[GW (G0W0 from PBE)] layered perovskite strontium orthotitanate: calculated bandgap energy = 3.83 eV [experiment: optical gap 3.46 eV (from a Tauc plot for an indirect gap, at an unstated temperature, by diffuse reflectance, on a powder)]
[DFT (PBEsol)] AlBSb2, sheet: formation energy from the elements = 0.83 eV atom⁻¹
[WC] TiWRu2 (P4/mmm): V/N = 14.4 A^3/atom
[DFT (PBEsol)] Ti2VC3 (I4/mmm): density of electronic states g(E) within roughly 0.2 eV on either side of the Fermi level = 0.351 states/eV per atom, GH = 203.6 GPa, Young's modulus (Voigt–Reuss–Hill average) = 493.1 GPa, second-order elastic constant C11 = 538.6 GPa, second-order elastic constant C12 = 185.5 GPa, second-order elastic constant C13 = 125.9 GPa
[DFT (r2SCAN)] Ta2NbN3 (P-62m): cell parameter a = 5.213 Å, lattice parameter c = 2.909 Å, mass density = 12.05 g/cc, average nearest-neighbor distance = 2.092 Å
[PET-OMat-S (machine-learned potential)] Sb2MnFeO6 (R3) (remark: not the ground state): V/N = 13.6 A^3/atom
[GFN1-xTB (tight binding)] SiGe (Cm), +3% biaxial strain in the (001) plane, other dimensions held: energy relative to the unstrained structure = 21.51 meV atom⁻¹, average in-plane stress (tensile positive) = 4.491 GPa
[HSE06@PBE] Li8SiO6 (P63cm), +1.5% shear strain between [11-20] and [1-100]: calculated lowest direct bandgap = 6.338 eV
[DFT (LDA)] 1T-TiS2 (P-3m1) (remark: doubtful): lowest zone-centre optic mode frequency (negative when imaginary) = 211.9 cm^-1
[DFT (r2SCAN)] BiGaO3 (I4/mcm), on the lattice of BiAlO3 (remark: doubtful): hole effective mass mh* harmonically averaged over directions = 1.585 mₑ
[DFT (r2SCAN)] SnSSe, sheet (remark: doubtful): electron affinity (EA) = 5.78 eV
[hybrid DFT (HSE06)] tetragonal strontium hafnate: calculated bandgap energy = 5.66 eV [experiment: SrHfO3 (cubic perovskite, Pm-3m): band gap 6.1 eV]
[DFT (PBE)] ZnGePAs (I212121), +1% uniaxial strain along [010]: V/N = 22.0 A^3/atom
[DFT (PBEsol)] NbMo2Se4 (C2/m): formation energy from the elements = -0.58 eV atom⁻¹
[DFT (PBEsol)] Sc2AlBN4 (P3m1), at 8 GPa: calculated lowest direct bandgap = 2.451 eV
[DFT (r2SCAN)] beta-Fe2PO5, +1.6% uniaxial strain along [001]: total magnetic moment per atom = 0.00 Bohr magnetons per atom
[TPSS] Sr2PbTi3O9 (P4/mmm), at 4 GPa: average electron effective mass = 0.60 mₑ
[DFT (PBE)] Mn6FePd (Pm-3) (remark: not the ground state): V/N = 11.5 A^3/atom
[DFT (PBE)] Y4CdAs4S (R3m): cell parameter a = 4.518 Å, lattice parameter c = 55.28 Å, mass density = 4.077 g/cc, average nearest-neighbor distance = 2.717 Å
[DFT (LDA)] TaInPBr, sheet, on the lattice of TaInPI (remark: doubtful: so small a gap may close between the k-points): calculated bandgap energy = 0.03 eV
[DFT (LDA)] rock-salt AgF (Fm-3m): V/N = 13.7 A^3/atom [experiment: volume 14.89 Å³/atom (diffraction)]
[DFT (PBEsol)] trigonal tellurium, -1.6% uniaxial strain along [1-100]: lowest zone-centre optic mode frequency (negative when imaginary) = 78.23 cm^-1
[MACE-MPA-0 (machine-learned potential)] ordered Hf0.75Zr0.25O2 (P2/m): bulk modulus K = 205 GPa
[rVV10] VMoCl6 (P-31m), on the lattice of VMoBr6: total magnetic moment per atom = 0.52 Bohr magnetons per atom
[GW (G0W0 from PBE)] alpha-tin monosulfide (remark: doubtful): calculated bandgap energy = 1.03 eV [experiment: band gap 1.1 eV (orthorhombic, approximate)]
[GW (G0W0 from PBE)] cubic LaAlO3 (Pm-3m), +1% biaxial strain in the (001) plane: calculated bandgap energy = 4.59 eV [experiment: unstrained LaAlO3 (perovskite): band gap 5.6 eV (d-state bandgap)]
[DFT (PBEsol)] RhAgCuIn (Pmmm): mass density = 10.55 g/cc, average nearest-neighbor distance = 2.712 Å, cell parameter a = 3.821 Å, b = 3.851 Å, lattice parameter c = 4.162 Å, mean bond length between the Rh site and its 12 nearest neighbours = 2.791 Å
[DFT (LDA)] ordered Hf0.375Zr0.625N (P-6m2), -0.75% uniaxial strain along [0001]: density of electronic states g(E) within roughly 0.4 eV on either side of the Fermi level = 0.240 states/eV per atom, energy relative to the unstrained structure = 1.112 meV atom⁻¹, uniaxial stress (+ tensile, − compressive) = -3.891 GPa
[DFT (PBEsol)] ordered In1.5Al0.5O3 (R3), -0.8% biaxial strain in the (0001) plane: V/N = 11.5 A^3/atom
[PET-OMat-S (machine-learned potential)] Ti3C2 MXene (P63/mmc), at 6 GPa: V/N = 11.9 A^3/atom
[DFT (PBEsol)] TiRu (P4/nmm): density of electronic states g(E) within roughly 0.2 eV on either side of the Fermi level = 0.838 states/eV per atom, mean Fermi speed = 3.281 10⁵ m/s
[DFT (PBE)] CdCoO2 (Pmmm), at 4.5 GPa: V/N = 11.6 A^3/atom